Simulation summary

When Cu3BiS3 (P212121) is calculated with PET-OMAD-S+D3(BJ) (machine-learned potential), the volume per atom is 17.0 A^3/atom. Experiment gives it a volume of 19.26 Å³/atom (diffraction).

We ran SevenNet-0 (machine-learned potential) on Ba2IrO6Sr (Fm-3m, cubic) (remark: not the ground state) and found that its volume per atom is 16.3 A^3/atom. As measured, Ba2IrO6Sr (R-3m) has a volume of 15.63 Å³/atom (298 K, diffraction).